When rhombohedral barium chromate(V) (#166) is calculated with PBE+U, the ΔHf is -2.65 eV/atom. Measurements on Rh2MnGe (Fm-3m) find a saturation moment per atom of 1.16 μB (L2_1 Heusler). When Heusler Rh2MnGe (Fm-3m) is calculated with r2SCAN+D3, the net magnetization is 1.25 μB/atom. In experiments on NbSbO4 (Pna21), the refractive index is 2.3977 (stibiocolumbite, at 589 nm, least principal value, natural mineral, may contain Ta). When stibiocolumbite (NbSbO4) is calculated with r2SCAN0 (remark: of the electrons alone, at long wavelengths), the refractive index is 2.22 and the optical birefringence is 0.0393. We ran r2SCANh on monoclinic europium(III) tungstate (#15) and found that its net magnetization is 0.71 μB/atom. In experiments on Sn2BaS5 (Pccn), the volume is 25.21 Å³/atom (293 K, diffraction). We ran RPBE on orthorhombic Sn2BaS5 (#56) and found that its volume per atom is 28.7 Å³ per atom. When CrSi2 (P6222) is measured, the smallest direct gap is 0.67 eV (optical absorption). When C40 chromium disilicide is calculated with revPBE, the calculated Eg (direct) is 0.53 eV. Experiment gives FeS2 (Pa-3) a bulk modulus of 140 GPa (pyrite, 298 K). When cubic iron disulfide is calculated with r2SCAN, the bulk modulus B is 148 GPa. When CdSb-type zinc monoantimonide is calculated with PBEsol, the C33 is 98.3 GPa, the C44 is 19.8 GPa and the C66 is 34.1 GPa.